DFT-PBEsol run on Rb2CdSeSO6 [R-3m], ordered R-3m structure with 100% unlike-atom pairs finished: density = 4.505 g/cm³, mean distance to the nearest neighbour = 1.940 Å, lattice constant a = 5.657 Å, lattice constant c = 39.13 Å
DFT-PBE run on SmCr4Si [Cmmm] finished: lattice constant a = 5.251 Å, lattice constant b = 9.031 Å, lattice constant c = 7.771 Å
rSCAN run on HfRuPtSi2 [I-4m2] finished: density of states within about 0.2 eV of the Fermi level = 0.331 states/eV per atom
PET-OMAD-S+D3(BJ) (machine-learned potential) run on alpha-NaS [P-62m], (0001) biaxial strain, ε = +2% finished: volume = 21.5 Å³/atom; vs measured: unstrained NaS (R-3m): volume = 26.23 Å³/atom (diffraction)
DFT-PBEsol run on Fe6SnPb2Si3 [P3m1], on the lattice of Fe6SnGe2Si3 finished: mean distance to the nearest neighbour = 2.345 Å, mean distance from the Pb site to its 6 nearest neighbours = 2.497 Å
SCAN run on ordered SnW0.5Mo0.5Se4 [Imm2], +2.4% strain along [001], no Poisson relaxation finished: computed band gap = 0.00 eV
r²SCAN+D3(BJ) run on TiPtSe4 [P2/m], under 8 GPa (remark: doubtful) finished: density of states within about 0.2 eV of the Fermi level = 0.169 states/eV per atom
DFT-PBEsol run on ordered ScIn0.5Ga0.5O3 [R3], sheared by +3% between the [0001] and [11-20] axes finished: mean distance to the nearest neighbour = 2.011 Å, shortest distance from O to its first shell of neighbours = 1.945 Å, longest distance from O to its first shell of neighbours = 2.280 Å
DFT-PBEsol run on hexagonal close-packed Ta finished: density of states within about 0.2 eV of the Fermi level = 1.288 states/eV per atom
optB88-vdW run on ordered CdS0.5Se0.5 [R-3m] finished: volume = 22.0 Å³/atom
hybrid DFT (HSE06) run on Si finished: computed band gap = 1.20 eV; vs measured: band gap = 1.1 eV (bulk)
PW91 run on HfMo [P-6m2], on the lattice of HfV finished: density of states within about 0.2 eV of the Fermi level = 1.262 states/eV per atom, mean Fermi velocity = 3.390 10⁵ m/s
GFN1-xTB (tight binding) run on ordered Sn0.125Ge0.125Si0.75 [P-42m], under uniaxial strain of +0.75% in the [110] direction finished: volume = 23.4 Å³/atom
DFT-PBE run on fluorite-type NiSi2 finished: formation energy = -0.35 eV/atom; vs measured: formation enthalpy = -87.7 kJ/mol
DFT (r2SCAN) run on Na2TaNbO6 [P4mm] (remark: doubtful) finished: hole mass (harmonic mean over directions) = 1.596 m_e
rev-vdW-DF2 run on GeBi4Te7 [P-3m1] finished: computed smallest direct gap = 0.395 eV; vs measured: band gap = 0.17 eV (layered, alternating Bi2Te3 quintuple and GeBi2Te4 septuple layers, PbBi4Te7 type, single crystal, 23 K, ARPES)
PBEsol+D3(BJ) run on Cu2InGaO4 [P2/m], -2% uniaxial strain along [100] (remark: doubtful) finished: hole mass (harmonic mean over directions) = 1.057 m_e
PET-OMAD-S (machine-learned potential) run on zinc-blende GaN finished: bulk modulus = 180 GPa; vs measured: GaN (wurtzite, P63mc): bulk modulus = 195 GPa
HSE06+SOC run on YbS [Fm-3m], same cell size and shape as YbSe finished: computed smallest direct gap = 1.078 eV
DFT-PBEsol run on Cr3AlB4 [Pmmm] finished: longest distance from B to its first shell of neighbours = 1.732 Å
DFT-PBE run on MnCoPd2 [Pmmm], +1% strain along [001], no Poisson relaxation finished: net magnetic moment = 1.59 μB/atom
MACE-MPA-0+D3(BJ) (machine-learned potential) run on ZrTeO4 [Cmmm] finished: formation energy = -2.29 eV/atom
revPBE run on MgCdTe2 [P4/mmm], -1.5% uniaxial strain along [001] finished: computed band gap = 0.00 eV
DFT-PBE run on PdAg5Sn2 [Pmm2] finished: longest distance from Pd to its first shell of neighbours = 3.031 Å